crystal	space group	case	method	remark	result	observed
Ca2CuGe	Amm2	-	DFT-PBEsol	-	volumetric mass density 3.749 g/cm3; average nearest-neighbor distance 2.679 Å; a-axis lattice constant 4.290 Å; cell length b 4.460 Å; lattice parameter c 10.02 Å; avg. NN distance at the Cu site (9 neighbors) 2.964 Å	-
InTe	P6̄m2, #187	-	PBE+D3(BJ)	-	volumetric mass density 5.721 g/cm3; average nearest-neighbor distance 2.825 Å; a-axis lattice constant 4.322 Å; lattice parameter c 17.40 Å; avg. NN distance at the Te site (3 neighbors) 2.861 Å	InTe (tetragonal, I4/mcm): density = 6.29 g/cm³
CdCuGeSiO6	R3	-	DFT-r2SCAN	-	volumetric mass density 6.107 g/cm3; average nearest-neighbor distance 1.869 Å; a-axis lattice constant 4.941 Å; lattice parameter c 14.38 Å; avg. NN distance at the Cu site (3 neighbors) 2.043 Å	-
cubic HfO₂	Fm3̄m, #225	-	DFT-PBEsol	-	volumetric mass density 11.05 g/cm3; average nearest-neighbor distance 2.174 Å; a-axis lattice constant 5.020 Å; minimum pair distance r_min around Hf sites 2.174 Å	density = 10.43 g/cm³ (cubic), a = 5.125 Å (cubic)
HfZrN₂	Pmmn, #59	-	DFT-PBE	-	volumetric mass density 10.36 g/cm3; average nearest-neighbor distance 2.274 Å; a-axis lattice constant 3.173 Å; cell length b 5.470 Å; lattice parameter c 5.500 Å; avg. NN distance at the Hf site (6 neighbors) 2.269 Å	-
L12 Ga₃Sc	Pm3̄m, #221	-	DFT-PBEsol	-	volumetric mass density 6.345 g/cm3; average nearest-neighbor distance 2.865 Å; a-axis lattice constant 4.052 Å; avg. NN distance at the Ga site (12 neighbors) 2.865 Å	a = 4.092 Å (cubic AuCu3-type, powder X-ray diffraction)
Ba2FeWO6	Fm-3m	-	DFT-PBEsol	-	volumetric mass density 7.772 g/cm3; average nearest-neighbor distance 2.138 Å; a-axis lattice constant 8.050 Å; avg. NN distance at the Fe site (6 neighbors) 2.081 Å	a = 8.135 Å (diffraction)
AlB₇As₈	Imm2, #44	-	PBE+D3(BJ)	-	volumetric mass density 3.942 g/cm3; average nearest-neighbor distance 1.983 Å; a-axis lattice constant 3.449 Å; cell length b 28.31 Å; lattice parameter c 6.057 Å; mean first-shell distance at the As site 1.987 Å	-
Ga3Te	Fm-3m	-	DFT (LDA)	-	volumetric mass density 6.741 g/cm3; average nearest-neighbor distance 2.998 Å; a-axis lattice constant 6.923 Å; avg. NN distance at the Ga site (8 neighbors) 2.998 Å	-
SnNiAg₂	Fm3̄m, #225	-	DFT-PBEsol	-	volumetric mass density 10.01 g/cm3; average nearest-neighbor distance 2.767 Å; a-axis lattice constant 6.390 Å; avg. NN distance at the Ag site (8 neighbors) 2.767 Å	-
Zr₂BiNaO₆	P4/mmm, #123	-	DFT-PBEsol	-	volumetric mass density 6.161 g/cm3; average nearest-neighbor distance 2.208 Å; a-axis lattice constant 4.081 Å; lattice parameter c 8.261 Å; avg. NN distance at the Na site (12 neighbors) 3.033 Å	-
Hg₅Cd₂S₇	R3m, #160	-	DFT-PBEsol	-	volumetric mass density 6.803 g/cm3; average nearest-neighbor distance 2.541 Å; a-axis lattice constant 4.156 Å; lattice parameter c 71.10 Å; avg. NN distance at the S site (4 neighbors) 2.543 Å	-
Y2Mn2S7	Fd-3m	-	DFT-PBEsol	-	volumetric mass density 4.014 g/cm3; average nearest-neighbor distance 2.390 Å; a-axis lattice constant 11.92 Å; mean first-shell distance at the S site 2.384 Å	-
GaSb	P4/nmm, #129	-	rev-vdW-DF2	-	volumetric mass density 6.700 g/cm3; average nearest-neighbor distance 3.074 Å; a-axis lattice constant 3.208 Å; lattice parameter c 9.221 Å; avg. NN distance at the Ga site (12 neighbors) 3.119 Å	GaSb (sphalerite, F-43m): density = 5.619 g/cm³
CaTiO2Te	P3m1	-	DFT-PBE	-	volumetric mass density 4.905 g/cm3; average nearest-neighbor distance 2.219 Å; a-axis lattice constant 3.660 Å; lattice parameter c 7.222 Å; avg. NN distance at the Te site (9 neighbors) 3.119 Å	-
CuTe	P6₃/mmc, #194	-	r2SCAN+D3(BJ)	-	volumetric mass density 7.920 g/cm3; average nearest-neighbor distance 2.705 Å; a-axis lattice constant 4.172 Å; lattice parameter c 5.316 Å; minimum pair distance r_min around Cu sites 2.658 Å	CuTe (vulcanite, Pmmn): density = 7.1 g/cm³ (calculated from unit cell, X-ray)
CaC2-type LuC2	I4/mmm	-	DFT-PBEsol	-	volumetric mass density 8.900 g/cm3; average nearest-neighbor distance 1.654 Å; a-axis lattice constant 3.518 Å; lattice parameter c 6.000 Å; avg. NN distance at the Lu site (10 neighbors) 2.527 Å	density = 8.728 g/cm³ (X-ray), a = 3.563, c = 5.964 Å (diffraction)
Sn₇C	P4̄3m, #215	-	DFT-PBE	-	volumetric mass density 5.683 g/cm3; average nearest-neighbor distance 2.529 Å; a-axis lattice constant 6.269 Å; mean first-shell distance at the Sn site 2.732 Å	-
SnGa₂CdSb₄	Cm, #8	-	DFT-PBEsol	-	volumetric mass density 5.670 g/cm3; average nearest-neighbor distance 2.686 Å; a-axis lattice constant 14.84 Å; cell length b 4.451 Å; lattice parameter c 7.719 Å; conventional unit cell angle β 99.83 degrees	-
AuCs₂SbBr₆	P4/mmm, #123	-	DFT-PBEsol	-	volumetric mass density 5.153 g/cm3; average nearest-neighbor distance 2.945 Å; a-axis lattice constant 5.491 Å; lattice parameter c 11.37 Å; avg. NN distance at the Br site (2 neighbors) 2.778 Å	-
TiZrGe₂	P6̄m2, #187	input structure in space group P3m1	DFT-PBE	-	volumetric mass density 6.176 g/cm3; average nearest-neighbor distance 2.652 Å; a-axis lattice constant 3.963 Å; lattice parameter c 5.620 Å; minimum pair distance r_min around Ti sites 2.636 Å	-
TiCrO2	P-3m1	-	DFT-PBE	doubtful	volumetric mass density 5.310 g/cm3; average nearest-neighbor distance 2.160 Å; a-axis lattice constant 2.953 Å; lattice parameter c 5.462 Å; avg. NN distance at the O site (6 neighbors) 2.185 Å	-
ScAlN2O8	C2	-	DFT-PBE	-	volumetric mass density 2.850 g/cm3; average nearest-neighbor distance 1.466 Å; a-axis lattice constant 5.726 Å; cell length b 6.550 Å; lattice parameter c 7.084 Å; conventional unit cell angle β 91.42 degrees	-
Al₉PdNiEu	P6̄m2, #187	-	DFT-PBEsol	-	volumetric mass density 4.360 g/cm3; average nearest-neighbor distance 2.534 Å; a-axis lattice constant 7.979 Å; lattice parameter c 3.868 Å; avg. NN distance at the Ni site (3 neighbors) 2.244 Å	-
CoIr₇Hf₄	C2/m, #12	-	DFT-PBEsol	-	volumetric mass density 18.38 g/cm3; average nearest-neighbor distance 2.653 Å; a-axis lattice constant 8.773 Å; cell length b 5.185 Å; lattice parameter c 8.968 Å; conventional unit cell angle β 110.2 degrees	-
Y₂SrSi₂	P4mm, #99	-	DFT-PBE	-	volumetric mass density 2.897 g/cm3; average nearest-neighbor distance 2.867 Å; a-axis lattice constant 5.187 Å; lattice parameter c 6.850 Å; avg. NN distance at the Y site (4 neighbors) 2.874 Å	-
CaPbAl4Se8	P422	-	DFT-PBE	-	volumetric mass density 4.440 g/cm3; average nearest-neighbor distance 2.533 Å; a-axis lattice constant 7.690 Å; lattice parameter c 6.243 Å; avg. NN distance at the Se site (2 neighbors) 2.423 Å	-
SnTe2	P63mc	-	PBE+D3(BJ)	-	volumetric mass density 6.798 g/cm3; average nearest-neighbor distance 3.004 Å; a-axis lattice constant 4.196 Å; lattice parameter c 11.98 Å; avg. NN distance at the Te site (3 neighbors) 3.010 Å	-
B32 GaLi	-	-	DFT-PBEsol	-	volumetric mass density 4.386 g/cm3; average nearest-neighbor distance 2.662 Å; a-axis lattice constant 6.147 Å; avg. NN distance at the Ga site (8 neighbors) 2.662 Å	a = 6.195 Å (NaTl type, 300 K)
H2PbMoO6	R-3	-	DFT-PBE	-	volumetric mass density 6.870 g/cm3; average nearest-neighbor distance 1.568 Å; a-axis lattice constant 4.778 Å; lattice parameter c 14.72 Å; avg. NN distance at the Pb site (6 neighbors) 2.229 Å	-
TaN	P6̄m2, #187	-	DFT (LDA)	-	volumetric mass density 15.52 g/cm3; average nearest-neighbor distance 2.202 Å; a-axis lattice constant 2.907 Å; lattice parameter c 2.852 Å; minimum pair distance r_min around Ta sites 2.202 Å	a = 2.925, c = 2.876 Å (δ, WC type, N-deficient, TaN0.80-TaN0.90); TaN (phase not stated): density = 14.1 g/cm³ (X-ray density)
ZrAu2	I4/mmm	-	DFT-PBEsol	-	volumetric mass density 14.72 g/cm3; average nearest-neighbor distance 2.883 Å; a-axis lattice constant 3.541 Å; lattice parameter c 8.733 Å; avg. NN distance at the Zr site (10 neighbors) 2.903 Å	a = 3.544, c = 8.732 Å (MoSi2 type)